First-principles data

Compound & Space group & System & Functional & Remark & Result & experiment \\
\hline
orthorhombic MgHfZr2 & Pmm2, No. 25 & under 8 GPa pressure & DFT (PBEsol) & - & a-axis length 2.983 angstrom; b-axis lattice constant 5.040 angstrom; cell parameter along the c axis 5.355 angstrom; crystal density 7.947 g cm⁻³; mean NN distance 2.983 angstrom & - \\
tetragonal Rb2MgZnF6 & P4/mmm, No. 123 & - & DFT (PBEsol) & - & a-axis length 4.082 angstrom; cell parameter along the c axis 8.165 angstrom; crystal density 4.572 g cm⁻³; mean NN distance 2.203 angstrom; minimum distance from Rb to its nearest neighbors 2.883 angstrom; longest center-to-vertex distance in the Rb coordination polyhedron 2.890 angstrom & - \\
hexagonal ScTaCO & P-6m2, No. 187 & - & DFT (PBEsol) & - & a-axis length 3.117 angstrom; cell parameter along the c axis 10.76 angstrom; crystal density 9.316 g cm⁻³; mean NN distance 2.177 angstrom & - \\
PbBeS2 & P-6m2 & - & rVV10 & - & a-axis length 3.621 angstrom; cell parameter along the c axis 17.80 angstrom; crystal density 4.606 g cm⁻³; mean NN distance 2.370 angstrom & - \\
orthorhombic WMoGe2Si2 & Cmmm, No. 65 & - & DFT (PBE) & - & a-axis length 4.649 angstrom; b-axis lattice constant 8.078 angstrom; cell parameter along the c axis 4.640 angstrom; crystal density 9.171 g cm⁻³; mean NN distance 2.644 angstrom; minimum distance from Mo to its nearest neighbors 2.663 angstrom & - \\
Na3NbO8 & I-42m & +2% biaxial strain in the (001) plane & DFT (PBE) & - & a-axis length 6.339 angstrom; cell parameter along the c axis 7.946 angstrom; crystal density 3.015 g cm⁻³; mean NN distance 1.779 angstrom; minimum distance from Na to its nearest neighbors 2.437 angstrom; longest center-to-vertex distance in the Na coordination polyhedron 2.449 angstrom & - \\
A15 trivanadium silicide & - & biaxial ε_∥ = -2%, (111) plane & DFT (PBE) & - & a-axis length 4.683 angstrom; crystal density 5.856 g cm⁻³; mean NN distance 2.410 angstrom; minimum distance from V to its nearest neighbors 2.343 angstrom; longest center-to-vertex distance in the V coordination polyhedron 2.955 angstrom; ε_⊥ (normal to the (111) plane) 2.126 % & unstrained V3Si (A15, Pm-3n): a = 4.741 Å (polycrystal, stoichiometric, arc-melted, powder x-ray diffraction); unstrained V3Si (Pm-3n): density = 5.67 g/cm³ (X-ray) \\
monoclinic Zn2SeTe & P2, No. 3 & - & DFT (PBEsol) & - & a-axis length 7.109 angstrom; b-axis lattice constant 4.107 angstrom; cell parameter along the c axis 9.276 angstrom; crystal density 6.205 g cm⁻³; mean NN distance 2.519 angstrom; interaxial angle β in the conventional cell 90.19 deg & - \\
trigonal CoNi2Si6 & P-3m1, No. 164 & - & DFT (PBE) & - & a-axis length 3.820 angstrom; cell parameter along the c axis 9.333 angstrom; crystal density 4.854 g cm⁻³; mean NN distance 2.314 angstrom; minimum distance from Co to its nearest neighbors 2.286 angstrom; longest center-to-vertex distance in the Co coordination polyhedron 2.323 angstrom & - \\
Ge (germanium) & - & - & DFT (PBEsol) & - & a-axis length 5.674 angstrom; crystal density 5.281 g cm⁻³; mean NN distance 2.457 angstrom & a = 5.65 Å (diamond, 290 K), density = 5.32 g/cm³ (α) \\
orthorhombic GaAlB2N4 & Pmm2, No. 25 & - & rVV10 & - & a-axis length 2.797 angstrom; b-axis lattice constant 6.368 angstrom; cell parameter along the c axis 5.059 angstrom; crystal density 3.213 g cm⁻³; mean NN distance 1.547 angstrom & - \\
orthorhombic ZrOHCl & Pmm2, No. 25 & - & DFT (PBE) & - & a-axis length 3.088 angstrom; b-axis lattice constant 3.326 angstrom; cell parameter along the c axis 5.577 angstrom; crystal density 4.165 g cm⁻³; mean NN distance 1.701 angstrom & - \\
tetragonal SRO327 & - & - & DFT (PBEsol) & - & a-axis length 3.902 angstrom; cell parameter along the c axis 20.30 angstrom; crystal density 6.200 g cm⁻³; mean NN distance 2.107 angstrom; minimum distance from Ru to its nearest neighbors 1.951 angstrom; longest center-to-vertex distance in the Ru coordination polyhedron 1.995 angstrom & a = 3.88, c = 20.68 Å \\
monoclinic InAlGa2O6 & Cm, No. 8 & - & DFT (PBEsol) & - & a-axis length 12.42 angstrom; b-axis lattice constant 3.097 angstrom; cell parameter along the c axis 5.922 angstrom; crystal density 5.653 g cm⁻³; mean NN distance 1.881 angstrom; interaxial angle β in the conventional cell 103.3 deg & - \\
monoclinic In2GaAlSb4 & Pm, No. 6 & - & DFT (PBEsol) & - & a-axis length 6.325 angstrom; b-axis lattice constant 4.471 angstrom; cell parameter along the c axis 8.955 angstrom; crystal density 5.333 g cm⁻³; mean NN distance 2.694 angstrom; interaxial angle β in the conventional cell 90.04 deg & - \\
L12 Fe3Ga & - & - & DFT (PBE) & - & a-axis length 3.656 angstrom; crystal density 8.062 g cm⁻³; mean NN distance 2.585 angstrom & a = 3.701 Å (diffraction) \\
BN & - & sheet & DFT (PBEsol) & - & a-axis length 2.505 angstrom; mean NN distance 1.446 angstrom; thickness between the outermost atoms 0.000 angstrom; minimum distance from B to its nearest neighbors 1.446 angstrom; longest center-to-vertex distance in the B coordination polyhedron 1.446 angstrom & - \\
orthorhombic TaNb3N4 & Pmm2, No. 25 & - & DFT (PBEsol) & - & a-axis length 2.955 angstrom; b-axis lattice constant 5.518 angstrom; cell parameter along the c axis 5.118 angstrom; crystal density 10.26 g cm⁻³; mean NN distance 2.189 angstrom; minimum distance from Nb to its nearest neighbors 2.190 angstrom & - \\
monoclinic HfO2 & P21/c & -1% uniaxial strain along [001] & DFT (PBEsol) & - & a-axis length 5.076 angstrom; b-axis lattice constant 5.175 angstrom; cell parameter along the c axis 5.193 angstrom; crystal density 10.39 g cm⁻³; mean NN distance 2.068 angstrom; minimum distance from Hf to its nearest neighbors 2.038 angstrom & HfO2 (P21/c): a = 5.117, b = 5.175, c = 5.291 Å (on the paper's own axes); unstrained HfO2 (monoclinic, baddeleyite type, P21/c): density = 10.108 g/cm³ (298 K, X-ray density) \\
orthorhombic ScFe6Al6 & Immm, No. 71 & - & DFT (PBE) & - & a-axis length 4.953 angstrom; b-axis lattice constant 8.412 angstrom; cell parameter along the c axis 8.549 angstrom & - \\
monoclinic NbOI2 (niobium oxydiiodide) & C2, No. 5 & under uniaxial strain of -3% in the [001] direction & PBE+D3(BJ) & - & a-axis length 15.34 angstrom; b-axis lattice constant 3.896 angstrom; cell parameter along the c axis 7.286 angstrom; crystal density 5.724 g cm⁻³; mean NN distance 2.334 angstrom; minimum distance from Nb to its nearest neighbors 1.848 angstrom & NbOI2 (C2): a = 15.113, b = 3.939, c = 7.528 Å (single crystal, 296 K, single-crystal X-ray diffraction, on the paper's own axes) \\
SnH4 & Pban & - & PBE+D3(BJ) & doubtful & a-axis length 4.440 angstrom; b-axis lattice constant 8.199 angstrom; cell parameter along the c axis 4.374 angstrom & - \\
rhombohedral MgHgS2 & R3m, No. 160 & under uniaxial strain of -2.4% in the [11-20] direction & DFT (LDA) & - & a-axis length 4.077 angstrom; cell parameter along the c axis 19.69 angstrom; crystal density 5.178 g cm⁻³; mean NN distance 2.445 angstrom; minimum distance from S to its nearest neighbors 2.424 angstrom; longest center-to-vertex distance in the S coordination polyhedron 2.517 angstrom & - \\
byströmite (magnesium antimonate) & - & biaxial ε_∥ = -1.5%, (001) plane & DFT (PBE) & - & a-axis length 4.657 angstrom; cell parameter along the c axis 9.466 angstrom; crystal density 5.887 g cm⁻³; mean NN distance 2.007 angstrom; minimum distance from Sb to its nearest neighbors 1.998 angstrom; longest center-to-vertex distance in the Sb coordination polyhedron 2.020 angstrom & unstrained MgSb2O6 (bystromite (tetragonal), P42/mnm): a = 4.653, c = 9.238 Å (300 K, powder XRD full-profile refinement); unstrained MgSb2O6 (bystromite, P42/mnm): density = 5.7 g/cm³ (natural mineral) \\
h-ScN & P63/mmc & -1% uniaxial strain along [0001] & DFT (PBEsol) & - & a-axis length 3.699 angstrom; cell parameter along the c axis 4.408 angstrom; crystal density 3.748 g cm⁻³; mean NN distance 2.136 angstrom; minimum distance from Sc to its nearest neighbors 2.136 angstrom; longest center-to-vertex distance in the Sc coordination polyhedron 2.204 angstrom & unstrained ScN (B1, Fm-3m): density = 4.21 g/cm³ \\
Sn2ScTaO6 & Fm-3m & at 20 GPa & DFT (r2SCAN) & - & a-axis length 7.865 angstrom; crystal density 7.635 g cm⁻³; mean NN distance 2.110 angstrom; minimum distance from O to its nearest neighbors 1.935 angstrom; longest center-to-vertex distance in the O coordination polyhedron 1.998 angstrom; dilatation ΔV/V -8.979 % & - \\
Au3In2Sn3 & Pm & -3.6% biaxial strain in the (010) plane & DFT (PBE) & - & a-axis length 6.584 angstrom; b-axis lattice constant 4.211 angstrom; cell parameter along the c axis 7.337 angstrom; crystal density 9.866 g cm⁻³; mean NN distance 2.856 angstrom; minimum distance from Sn to its nearest neighbors 2.838 angstrom & - \\
Cd2InVO6 & C2/m & - & DFT (PBEsol) & - & a-axis length 9.367 angstrom; b-axis lattice constant 5.565 angstrom; cell parameter along the c axis 5.405 angstrom; crystal density 6.946 g cm⁻³; mean NN distance 1.965 angstrom; interaxial angle β in the conventional cell 124.3 deg & - \\
Hf2TaNbN4 & P2/m & at 8 GPa & DFT (PBE) & - & a-axis length 5.442 angstrom; b-axis lattice constant 3.146 angstrom; cell parameter along the c axis 5.435 angstrom; crystal density 13.01 g cm⁻³; mean NN distance 2.215 angstrom; mean Hf-site bond distance (CN = 6) 2.221 angstrom & - \\
tetragonal Sr2LaCr2O7 & I4mm, No. 107 & - & PBE+U & - & a-axis length 3.881 angstrom; cell parameter along the c axis 20.52 angstrom & - \\
rhombohedral SnGe5N8 & R-3m, No. 166 & - & DFT (LDA) & - & a-axis length 5.867 angstrom; cell parameter along the c axis 14.49 angstrom; crystal density 6.848 g cm⁻³; mean NN distance 1.932 angstrom; minimum distance from Sn to its nearest neighbors 2.089 angstrom; longest center-to-vertex distance in the Sn coordination polyhedron 2.089 angstrom & - \\
orthorhombic NaMn4SbO7 & Cmc21, No. 36 & - & PBE+U & - & a-axis length 6.556 angstrom; b-axis lattice constant 10.93 angstrom; cell parameter along the c axis 10.11 angstrom & - \\